Computed values

BaSrW2O8 (space group I-4m2, No. 119) was studied in PET-OMAD-S (machine-learned potential), where its mean atomic volume equals 18.0 Å³/atom.
Within PET-MAD-S 1.6 (machine-learned potential), K2PbBr4 (space group C2/m, No. 12) is found to have a mean atomic volume of 36.3 Å³/atom.
Within TM, MoAs (molybdenum monoarsenide) (space group P-6m2, No. 187) is found to have a mean atomic volume of 15.9 Å³/atom.
Li2O (dilithium oxide) (space group P4_2/mnm, No. 136) (+2% equibiaxial strain in (001)) was studied in r²SCAN, where its mean atomic volume equals 9.7 Å³/atom. When unstrained Li2O (Fm-3m) is measured, the volume is 8.23 Å³/atom (diffraction).
Pd4Al3 (space group Immm) was studied in TM, where its mean atomic volume equals 14.4 Å³/atom.
Within r2SCAN+rVV10, Rb4RhO4 (space group C2/m, No. 12) is found to have a mean atomic volume of 20.5 Å³/atom.
Within r2SCAN+rVV10, Pt3TeS2Se3 (space group Cm) is found to have a mean atomic volume of 21.3 Å³/atom.
Within GGA-PBEsol, ordered Sn0.5Si0.5C (space group Cm, No. 8) is found to have a mean atomic volume of 13.2 Å³/atom.
Within r²SCAN, CuAuMnGeSe4 (space group I-4, No. 82) is found to have a mean atomic volume of 23.7 Å³/atom.
ordered AlP0.5As0.5 (space group Pmc2_1, No. 26) (under 2 GPa) was studied in GFN1-xTB (tight binding), where its mean atomic volume equals 20.9 Å³/atom.
HfNb2TaC4 (space group Pmmm, No. 47) was studied in PET-MAD-S 1.6 (machine-learned potential), where its mean atomic volume equals 11.5 Å³/atom.
Within PET-OMat-S (machine-learned potential), NbNiCo4 (space group F-43m, No. 216) is found to have a mean atomic volume of 12.0 Å³/atom.